Simulation summary

When the rubidium calcium hydride Rb2CaH4 (No. 139) is calculated with r²SCAN, the formation energy is -0.43 eV/atom. When the chromium tungsten oxide CrWO6 (No. 4) is calculated with r2SCAN+rVV10, the formation energy is -1.95 eV/atom. When GdPd (Cmcm) is calculated with r²SCAN, the formation energy is -0.85 eV/atom. Experiment gives it a formation enthalpy of -165 kJ/mol (298 K, high temperature calorimetry). When the zinc scandium aluminum oxide ZnSc2Al2O7 (No. 160) is calculated with r²SCAN, the formation energy is -3.24 eV/atom. We ran r²SCAN on the Ti-V-Sn compound Ti3V2Sn3 (No. 193) and found that its formation energy is -0.29 eV/atom. When LaZn2 (Imma) is calculated with r²SCAN, the formation energy is -0.40 eV/atom. Measurements on LaZn2 (Imma) find a formation enthalpy of -101.1 kJ/mol (powder, 298 K, solution calorimetry in liquid tin). We ran r²SCAN on delafossite copper indium oxide and found that its formation energy is -1.33 eV/atom. When the Cr-Mn compound CrMn (No. 221) is calculated with r2SCAN+rVV10, the formation energy is 0.03 eV/atom. We ran r2SCAN+rVV10 on thallium hexafluoroaluminate (No. 87) and found that its formation energy is -2.74 eV/atom. When the zirconium vanadium arsenide Zr2VAs2 (No. 129) is calculated with r2SCAN+rVV10, the formation energy is -1.10 eV/atom. We ran r²SCAN on the Pt-Ga compound PtGa (No. 221) and found that its formation energy is -0.49 eV/atom. When PtGa (P213) is measured, the formation enthalpy is -114.6 kJ/mol, or -0.5939 eV/atom (298 K, direct synthesis calorimetry). When the Ni-Cu-Zn compound Ni2Cu3Zn (No. 99) is calculated with r²SCAN, the formation energy is -0.03 eV/atom. When the Lu-Rh-Cu compound LuRhCu4 (No. 216) is calculated with r²SCAN, the formation energy is -0.29 eV/atom. When lithium aluminum disulfide (No. 156) is calculated with r2SCAN+rVV10, the formation energy is -1.28 eV/atom. When the chromium molybdenum oxide CrMoO6 (No. 5) is calculated with r2SCAN+rVV10, the formation energy is -1.81 eV/atom. We ran r²SCAN on the nickel indium antimonide NiInSb (No. 166) and found that its formation energy is -0.17 eV/atom. We ran GGA-PBE on the potassium molybdenum phosphide KMo2P2 (No. 139) and found that its formation energy is -0.40 eV/atom. We ran r²SCAN on the neodymium yttrium titanium oxide Nd3YTi4O14 (No. 166) and found that its formation energy is -3.58 eV/atom. When barium arsenate (No. 166) is calculated with r²SCAN, the formation energy is -2.52 eV/atom. In experiments on it, the formation enthalpy is -3421 kJ/mol, or -2.727 eV/atom (298 K). When ThNiGe (P63/mmc) is calculated with r²SCAN, the formation energy is -0.81 eV/atom. We ran r2SCAN+rVV10 on cubic rubidium hexaiodotellurate and found that its formation energy is -0.88 eV/atom. We ran r²SCAN on NaAlGe2O6 (No. 4) and found that its formation energy is -2.21 eV/atom. When InHf2Te4 (R3m) is calculated with r2SCAN+rVV10, the formation energy is -0.77 eV/atom. We ran r2SCAN+rVV10 on ScCI (No. 12) and found that its formation energy is -0.92 eV/atom.